Simulation summary

## cubic Laves phase ZrZn2
PBEsol results
Poisson's ratio (Hill average): 0.285
longitudinal speed of sound in a polycrystal: 5.069 km/s
transverse speed of sound in a polycrystal: 2.777 km/s
elastic Debye temperature: 365.3 K
measured: Debye temperature = 340 K (single crystal, calorimetric, T^3 term of the specific heat below 7 K)

## hexagonal Ca3TiCAs2 (P-6m2)
PBEsol results
lattice constant a: 3.742 Å
lattice constant c: 12.88 Å
density: 3.507 g/cm³
mean distance to the nearest neighbour: 2.597 Å

## Pt2Ni2GeSi3 (Pm), -1.6% biaxial strain in the (010) plane
PBEsol results
density of states within about 0.2 eV of the Fermi level: 0.260 states/eV per atom
energy relative to the unstrained cell: 4.733 meV/atom
mean in-plane stress, positive in tension: -3.576 GPa

## cubic NaTl3 (Pm-3m)
PBEsol results
formation energy: -0.08 eV/atom

## triclinic Cs2Li2SiO4 (P-1), -3.6% (100) biaxial strain, out-of-plane dimension fixed
HSE06@PBE results
calculated smallest direct gap: 6.044 eV

## MgZn4O5 (R3m)
PBEsol results
electron effective mass: 0.17 m_e

## orthorhombic In2Al2AsPSb2 (Pmm2), uniaxial ε_[100] = -4.5%, ε_⊥ = 0
PET-MAD-S 1.6 (machine-learned potential) results
energy relative to the unstrained cell: 17.32 meV/atom
uniaxial stress, positive in tension: -4.485 GPa

## cubic perovskite yttrium orthoaluminate (Pm-3m)
PBEsol results
hole mass (harmonic mean over directions): 0.723 m_e
shear modulus (Hill average): 148.2 GPa
Young's modulus (Hill average): 362.0 GPa
elastic constant C11: 404.8 GPa
elastic constant C12: 122.0 GPa

## tetragonal SrBaHf2O6 (P4/mmm)
PBE results
remark: doubtful: it includes the strain energy of another functional's geometry
formation energy: -3.43 eV/atom

## Bi (C2/m)
PBE+SOC results
volume: 34.9 Å³/atom
measured: Bi (R-3m): volume = 34.99 Å³/atom (4 K, diffraction)

## WS2, sheet, on the lattice of WSe2
rev-vdW-DF2 results
electron affinity: 4.72 eV

## orthorhombic AlBN2 (Pmm2), 4.5 GPa
r2SCAN results
electron effective mass: 0.65 m_e